optB88-vdW predicts that Bi4Ti3O12 [C2/m] (at 4 GPa) has a directionally averaged hole effective mass (harmonic mean) of 1.592 m0.
SCAN predicts that the barium zirconium ruthenium oxide Ba₂ZrRuO₆ [Fm3̄m] has a computed energy gap of 0.00 eV.
GGA-PBE predicts that indium nitride (InN) has a volume per atom of 16.1 Å3/atom. Experiment gives it a volume of 15.39 Å³/atom (diffraction).
GGA-PBEsol predicts that zinc germanium arsenide (ZnGeAs₂) [R3m] has a DOS near EF (about ±0.2 eV) of 0.170 states/eV per atom and an average vF of 4.215 10⁵ m/s.